DFT results

Cu3Au-type Rh3Hf, (111)-oriented surface, t_film = 9.1 Å by WC (remark: doubtful: it includes the strain energy of another functional's geometry) → surface formation energy 2.38 J/m^2
CoFe2, (001)-oriented film, parent-cubic {110} orientation, thickness of about 12 Å, with replacement of the outermost iron by ruthenium by PBE → average nearest-neighbour interatomic distance 2.451 angstrom, thickness excluding van der Waals radii 10.31 angstrom, dNN between a substituted site and the rest of the film 2.577 angstrom
PtCo4Ru2Ge2Si2 in P3m1 by MACE-MPA-0 (machine-learned potential) (remark: doubtful: the cell and its end members may not have kept one structure) → formation energy referenced to the P3m1 phases of Ru2Co5Ge2Si2 and Ru2Pt5Ge2Si2 -31.20 meV/atom
BiCuOTe in P4/nmm, Ni substituting for Cu, 1 out of 8 by PBE → substitution energy 0.26 eV
SnSi5C6 in P3m1, N substituting for C (site 1 of 6), 1 out of 18 by PBE → calculated ε(lowest unoccupied) − ε(highest occupied) 0.000 eV
ordered Hf0.6Ti0.4N in C2/m by PBE → cell volume per atom 11.0 Å^3/atom
BaCaPb2Ti4O12 in Amm2 by SevenNet-0 (machine-learned potential) → cell volume per atom 13.9 Å^3/atom
Ge3SSeTe in Cm by HSE06 → calculated bandgap energy 0.95 eV
Y3LaP4 in I4/mmm, (100)-oriented surface, t_film = 8.7 Å by MACE-MPA-0 (machine-learned potential) → surface formation energy 0.75 J/m^2
Pb3ZrTi2O9 in Pm, neutral Pb vacancy (8-fold site), 30-atom cell by PBEsol → calculated largest gap near EF 1.339 eV, calculated ε(lowest unoccupied) − ε(highest occupied) 0.907 eV
MoTaN2 in P-3m1 by PBEsol → density of electronic states g(E) within roughly 0.2 eV on either side of the Fermi level 0.397 states/eV per atom, mean magnitude of the group velocity on the Fermi surface 6.083 10⁵ m/s
WMo2NbTe8 in Pm by PBE+D3(BJ) → cell volume per atom 24.5 Å^3/atom
α-gallium nitride, (11-20)-oriented surface, t_film = 8.0 Å by SevenNet-l3i5 (machine-learned potential) → surface formation energy 1.59 J/m^2
Cu2CaSi2 in I4/mmm, (100)-oriented surface, t_film = 6.1 Å by LDA (remark: doubtful: it includes the strain energy of another functional's geometry) → surface formation energy 1.48 J/m^2
CuAu2 in P-3m1, Zn substituting for Au, 1 out of 18 by MACE-MPA-0 (machine-learned potential) → substitution energy -0.40 eV
BaS2 in C2/c, neutral Ba vacancy, 24-atom cell, S-rich by r2SCAN+rVV10 → defect formation enthalpy ΔHf 2.09 eV
NaI in Fm-3m, (110) surface, 4.5 Å film by HSEsol → calculated bandgap energy 4.44 eV; vs measured: bulk NaI (Fm-3m): band gap = 5.86 eV
ordered Sc0.125Ga0.5Al0.375N in Pm, neutral N vacancy defect (site 1 of 8), 32-atom host supercell by r2SCAN → total magnetization of the cell 0.998 μ_B, maximum atom-resolved spin moment 0.124 μ_B
Ge3Si in P3m1, (11-20) surface, 12.0 Å film, hydrogen-capped by revPBE (remark: doubtful: it includes the strain energy of another functional's geometry) → excess energy per unit surface area vs. the bulk and free H2 molecules 0.189 J/m^2
CuPt-ordered Ga0.5Al0.5As, neutral Ga antisite on the As site (next to 1 Al and 3 Ga), 64-atom host supercell by PBE → mean outward relaxation of the nearest neighbours around the defect 0.003 angstrom, max. displacement of host atoms 0.056 angstrom
FeCo2Ni in I-4m2 by WC → net magnetization 1.60 Bohr magnetons per atom
Si7Ge in P-43m by r2SCAN → calculated bandgap energy 0.60 eV
tantalum ditelluride in P6_3/mmc, atomically thin sheet, 3 ML by PBE → calculated bandgap energy 0.00 eV; vs measured: bulk TaTe2 (C2/m): band gap = 0 eV (metallic, no gap)
ZnMg2O3 in Immm by SevenNet-l3i5 (machine-learned potential) → cell volume per atom 9.8 Å^3/atom